compound & space group & case & method & remark & V/N [A^3/atom] & experiment \\
\hline
Ta$_{3}$NbMo$_{2}$ & I4/mmm, #139 & +1% biaxial strain in the (001) plane & DFT (PBEsol) & - & 16.9 & - \\
C$_{5}$H$_{5}$FBrN & P2$_{1}$/m, #11 & at 1.5 GPa & rVV10 & - & 10.9 & - \\
Au$_{4}$Ga$_{3}$Pb$_{3}$ & P3m1, #156 & - & HSE06 hybrid DFT & - & 23.2 & - \\
Hg$_{2}$ZnSeTe$_{2}$ & P3m1, #156 & at 6 GPa & r²SCAN+D3(BJ) & - & 27.6 & - \\
Ta3Ni4 & I4/mmm & - & EAM (force field) & doubtful: it relaxed to a cell whose proportions differ from the given one's by over 8% & 13.5 & - \\
Si7C5Ge2 & R3m & at 4 GPa & r²SCAN+rVV10 & - & 12.7 & - \\
Co$_{2}$Ni$_{2}$CuAl$_{5}$ & P2/m, #10 & - & EAM (force field) & - & 13.3 & - \\
SrNiO$_{3}$ & P6$_{3}$mc, #186 & -2.25% biaxial strain in the (11-20) plane & r2SCAN meta-GGA & - & 11.6 & - \\
NaAlS$_{2}$ & R3m, #160 & - & r2SCAN meta-GGA & - & 19.5 & - \\
Pt$_{4}$S & P$\bar{4}$2$_{1}$c, #114 & at 5 GPa & r2SCAN meta-GGA & - & 15.0 & - \\
MgCo$_{2}$In & P4/mmm, #123 & - & DFT (PBEsol) & - & 13.8 & - \\
NaCu$_{7}$O$_{4}$ & C2/m, #12 & - & r2SCAN meta-GGA & - & 13.6 & - \\
MgCeNi$_{2}$P$_{2}$ & P$\bar{3}$m1, #164 & - & DFT (PBEsol) & - & 15.1 & - \\
Li$_{2}$InGaSe$_{2}$Te$_{2}$ & C2, #5 & - & HSE06 hybrid DFT & - & 28.0 & - \\
CoPd$_{4}$In$_{3}$ & P2/m, #10 & -0.8% biaxial strain in the (001) plane & PET-OMat-S (machine-learned potential) & - & 16.7 & - \\
B$_{7}$N$_{3}$P$_{3}$As & Imm2, #44 & +1.6% uniaxial strain along [001] & GFN1-xTB (tight binding) & - & 9.5 & - \\
HfMnAu6 & C2/m & - & HISS & - & 17.6 & - \\
Ta$_{2}$Nb$_{2}$MoP$_{5}$ & P$\bar{6}$m2, #187 & P-6m2 order with 13% unlike pairs & r2SCAN meta-GGA & - & 15.6 & - \\
Hf2SnGeO8 & Cmmm & - & r2SCAN meta-GGA & - & 11.6 & - \\
LaYO$_{3}$ & P3m1, #156 & - & DFT (PBEsol) & - & 14.6 & - \\
Ti$_{6}$Bi$_{2}$P & P$\bar{6}$2m, #189 & - & MACE-MPA-0 (machine-learned potential) & - & 18.0 & - \\
Hf3CrN4 & R-3m & - & r2SCAN meta-GGA & - & 10.8 & - \\
YGaSnSi & P4/mmm, #123 & +1% biaxial strain in the (110) plane & HISS & - & 21.2 & - \\
Mo$_{5}$Ge$_{3}$ & I4/mcm, #140 & -0.75% uniaxial strain along [001] & DFT (PBEsol) & - & 14.7 & - \\
Sn$_{3}$O$_{4}$ & P2$_{1}$/c, #14 & - & rev-vdW-DF2 & - & 16.8 & - \\
Cu$_{2}$Al$_{2}$GeO$_{6}$ & C2/m, #12 & - & DFT (PBEsol) & - & 11.0 & - \\
Bi$_{2}$O$_{2}$Te & I4/mmm, #139 & +1% uniaxial strain along [110] & HSE06 hybrid DFT & - & 20.1 & - \\
Mn$_{4}$Fe$_{5}$Si$_{3}$ & Imm2, #44 & - & HSE06 hybrid DFT & - & 12.7 & - \\
C6H4Br2O2Se & Pc & at 1 GPa & HSE06+D3(BJ) & - & 12.9 & C6H4Br2O2Se (Pc) at ambient pressure: volume = 13.96 Å³/atom (120 K, diffraction) \\
Bi3SbS2Te4 & R3m & -1.2% biaxial strain in the (0001) plane & HSE06+D3 & - & 30.6 & - \\
Li2MgZrSeS3 & Pm & - & PET-MAD-S 1.6 (machine-learned potential) & - & 18.6 & - \\
HfTi$_{7}$O$_{16}$ & P1, #1 & +1% uniaxial strain along [001] & r2SCAN meta-GGA & - & 11.1 & - \\